1. Ta2Ag2C (R-3m): SevenNet-l3i5 (machine-learned potential) mean atomic volume 15.8 Å3/atom
2. ZrCoNi6 (P4/mmm): r²SCAN heat of formation -0.14 eV/atom
3. CsVI6 (F-43m, No. 216): optPBE-vdW mean atomic volume 45.0 Å3/atom
4. ordered Hg0.75Zn0.25Se (Amm2, No. 38), biaxially strained by +1.5% in the (100) plane: r²SCAN elastic strain energy 3.108 meV/atom, average in-plane normal stress (+ tensile, − compressive) 1.228 GPa
5. HfNb3Pt8 (Immm, No. 71): SevenNet-l3i5 (machine-learned potential) lowest zone-center optical phonon frequency (negative if imaginary) 11.24 cm-1
6. C6F15P (R-3, No. 148), at 6 GPa: rVV10 mean atomic volume 10.2 Å3/atom [experiment: C6F15P (R-3) at ambient pressure: volume = 12.85 Å³/atom (100 K, diffraction)]
7. SCOC (I4/mmm, No. 139): PBEsol+DMFT calculated band gap E_g 1.35 eV [experiment: optical gap = 2.0 eV (roughly, at the peak of the charge-transfer exciton, at an unstated temperature, from the optical absorption spectrum)]
8. Zr2BiSb3 (Fmm2, No. 42): MS1 average DOS within approximately ±0.2 eV of the Fermi level 0.244 states/eV per atom
9. SbB4N5 (I-4, No. 82): rVV10 electron band mass 0.61 m_0
10. Mg2Cu2PAs (P-6m2): DFT-LDA heat of formation -0.35 eV/atom
11. RbCo3O6 (C2/m), +2% biaxial strain in the (010) plane, other dimensions held: HSE net magnetization 0.20 μ_B/atom
12. MnPd5Bi (P4/mmm, No. 123), moments aligned in the same direction: GGA-PBEsol a-axis lattice constant 3.914 Å, unit-cell edge length c 7.662 Å, mass density 11.26 g/cm³, mean nearest-neighbor separation 2.725 Å